{"compound": "CaCoOS", "space_group": "Cmc2₁", "lab value": "CaCoOS (P63mc): ordered moment 2.72 μB (for Co, 8 K, neutron powder diffraction)", "method": "HISS", "highest spin magnetic moment among all atomic sites [μB]": 2.488}
{"compound": "MnZn₂CoSe₄", "space_group": "P4̄2m", "system": "+1.5% uniaxial strain along [001]", "method": "DFT-HSE06", "highest spin magnetic moment among all atomic sites [μB]": 4.417, "strain energy per atom [meV atom⁻¹]": 0.778, "σ (uniaxial, tension positive) [GPa]": 0.682}